Calculated properties

| formula | space group | case | method | result | measured |
|---|---|---|---|---|---|
| Ge4Se3Te | Pm | +0.8% uniaxial deformation along [010] | r2SCAN+rVV10 | hole conductivity effective mass (directional harmonic mean) 0.355 m_e; strain energy per atom 0.303 meV/atom; uniaxial stress σ (positive in tension) 0.404 GPa | - |
| Mg4Nb2O9 | P3 | - | MACE-MPA-0 (machine-learned potential) | ΔEf -2.75 eV/atom | Mg4Nb2O9 (P-3c1): formation enthalpy -4424 kJ/mol (powder, DSC heat of reaction of MgO with Nb2O5) |
| Cs2BaGe2Te4 | C2/m | on the lattice of Cs2BaSn2Te4 | DFT-PBEsol | average electron effective mass 0.26 m_e | - |
| CoPt2Cu2 | P-3m1 | +2.4% uniaxial strain along [0001] | EAM (force field) | volume 12.7 Å³ per atom | - |
| Co2Pt4AuCu | P4mm | under biaxial strain of -1.5% in the (110) plane | PBEsol+DMFT | largest long-lived d-shell local moment in the paramagnetic state 1.418 μ_B; instantaneous d-shell moment (maximum over sites) 1.834 μ_B; ratio of the quasiparticle effective mass to the band mass 2.616 | - |
| RuIrNi3Al5 | P4mm | +3% biaxial strain in the (001) plane | DFT (LDA) | mean density of states in a window of roughly ±0.2 eV centred on EF 0.339 states/eV per atom | - |
| BaIrGeO6 | P312 | +2% biaxial strain in (0001), no Poisson relaxation | MACE-MPA-0 (machine-learned potential) | strain energy per atom 8.751 meV/atom; mean in-plane stress (negative in compression) 4.429 GPa | - |
| C4H12F2CuN20 | P4nc | - | r2SCAN+D3(BJ) | G_Hill 17.01 GPa; Young's modulus E in the Hill approximation 42.60 GPa; C11 65.93 GPa; C12 37.92 GPa; C13 16.04 GPa; C33 26.66 GPa | - |